Mg2SeS (space group P-4m2) was studied in r2SCAN+rVV10, where its static dielectric constant equals 6.4.
Cu2 Ga2 S1 Te3 (space group C2) was studied in HSEsol, where its static dielectric constant equals 11.0.
petedunnite (CaZnSi2O6) was studied in r²SCAN, where its static dielectric constant equals 9.2.
Within r2SCAN, with HSE06's ε∞, Gd2 Mg1 O4 (space group Pnma) is found to have a static dielectric constant of 17.4.
Ca2 Hf7 O16 (space group R-3) was studied in r²SCAN, where its static dielectric constant equals 18.5.
Ca2 O8 Sn3 (space group C2/m) was studied in r2SCANh, where its static dielectric constant equals 8.7.
PbAl2O4 (space group Ama2) was studied in r2SCAN0, where its static dielectric constant equals 14.4.
Within r2SCAN+U, with HSE06's ε∞, Mo1 Ni1 O6 Sr2 (space group I4/m) is found to have a static dielectric constant of 21.0.
When GaS (P63/mmc) is measured, the static permittivity is 8.63 (average over crystal directions). Within r2SCAN+D4, GaS (space group R-3m) is found to have a static dielectric constant of 8.1.
Within r²SCAN, B36 C1 Si9 Sr3 (space group R3m) is found to have a static dielectric constant of 10.1.
Within HSE, SmIO5 (space group C2/c) is found to have a static dielectric constant of 14.5.
Ag1 Al3 As2 Te2 (space group Cm) was studied in r²SCAN, where its static dielectric constant equals 10.6.
Within r2SCANh, Cs2 O8 W1 (space group P21/c) is found to have a static dielectric constant of 6.4.
Experiment gives Ca1 O4 W1 (I41/a) a static permittivity of 10 (ceramic, microwave frequency, sintered 1150 C). Ca1 O4 W1 (space group I41/a) was studied in r2SCAN+U, where its static dielectric constant equals 10.5.
Within r2SCANh, Ag2MgSiTe4 (space group I-4) is found to have a static dielectric constant of 9.2.
Within HSEsol, HgBeS2 (space group I-42d) is found to have a static dielectric constant of 12.2.
In the lab, Ba1 O5 Ti2 (C2) shows a static permittivity of 42 (ceramic, at 10 GHz). Within HSE, Ba1 O5 Ti2 (space group C2) is found to have a static dielectric constant of 35.3.
Within r²SCAN, O8 Pb2 Ti3 (space group Cm) is found to have a static dielectric constant of 78.9.
As1 O5 P1 (space group P212121) was studied in r2SCAN+rVV10, where its static dielectric constant equals 7.9.
Ba2 Lu1 O6 Ta1 (space group Fm-3m) was studied in r2SCAN0, where its static dielectric constant equals 33.2.
Ag1 Ga1 S1 Te1 (space group Cc) was studied in r2SCANh, where its static dielectric constant equals 10.2.
Within r2SCANh, O6 Sb1 Ti1 Y1 (space group P312) is found to have a static dielectric constant of 19.0.
Within r2SCAN+rVV10, Ga4 Sb2 Se1 Sn1 (space group I-42m) is found to have a static dielectric constant of 18.1.
ZnSnN2 (space group P3m1) was studied in r²SCAN, where its static dielectric constant equals 29.2.